## ScGe₂SbTe₅ (space group P3m1, No. 156), -1% uniaxial strain along [1-100]
GLLB-SC results
calculated minimum direct band gap: 0.675 eV

## lithium niobite (NbLiO₂), +0.5% biaxial strain in the (0001) plane
WC results
calculated minimum direct band gap: 1.612 eV

## ordered Mg₀.₂₅Zn₀.₇₅O (space group Cm, No. 8), +2.4% biaxial strain in the (100) plane
HSE06@PBE results
calculated minimum direct band gap: 3.073 eV
lab value: Mg0.25Zn0.75O (alloy, wurtzite, P63mc): band gap = 3.8 eV (film, 300 K, optical absorption)

## YInGaN₃ (yttrium indium gallium nitride) (space group C2/m, No. 12), on the lattice of YInAlN3
r2SCAN meta-GGA results
calculated minimum direct band gap: 1.498 eV

## ordered Na₀.₅Li₀.₅Ta₀.₅Nb₀.₅O₃ (space group R3, No. 146)
PBE0@PBE results
calculated minimum direct band gap: 5.824 eV

## LaTaO₄ (lanthanum tantalum oxide) (space group P4̄m2, No. 115)
DFT (PBEsol) results
calculated minimum direct band gap: 2.600 eV

## CdZnO2 (space group R3m)
AM05 results
remark: doubtful: the gap is so narrow that the bands may be crossed or inverted
calculated minimum direct band gap: 0.031 eV

## 6H-SiC (space group P63mc), +2% biaxial strain in the (0001) plane
GFN1-xTB (tight binding) results
calculated minimum direct band gap: 2.959 eV
lab value: unstrained SiC (3C, F-43m): smallest direct gap = 6.0 eV (298 K)

## anatase (TiO₂), +1.5% biaxial strain in the (001) plane
DFT-LDA results
calculated minimum direct band gap: 2.249 eV
lab value: unstrained TiO2 (anatase, I41/amd): smallest direct gap = 3.5 eV

## ScIn₂N₃ (scandium indium nitride) (space group Cmc2₁, No. 36), +1% uniaxial strain along [001], other dimensions held
HSE06 hybrid DFT results
calculated minimum direct band gap: 2.665 eV

## ordered MgS₀.₂Se₀.₄Te₀.₄ (space group Imm2, No. 44)
PBE0 results
calculated minimum direct band gap: 3.549 eV

## ordered AlTe₀.₂₅Se₀.₅S₀.₂₅ (space group P3m1, No. 156), +1.5% shear strain between [1-100] and [0001]
r2SCAN+rVV10 results
calculated minimum direct band gap: 1.816 eV

## Ge2SeTe, sheet, +2% uniaxial strain in its plane, at right angles to a shortest lattice vector, other dimensions held
LDA+SOC results
calculated minimum direct band gap: 0.727 eV

## GeO, two-dimensional (2D) nanosheet
DFT (PBEsol) results
calculated minimum direct band gap: 2.080 eV

## ScGeBi₃Se₇ (space group P3m1, No. 156), +5.4% shear strain between [0001] and [11-20]
r2SCAN+rVV10 results
calculated minimum direct band gap: 0.882 eV

## ordered Cs₀.₅Rb₀.₅SnCl₃ (space group P4/mmm, No. 123)
HSE06@PBE results
calculated minimum direct band gap: 1.087 eV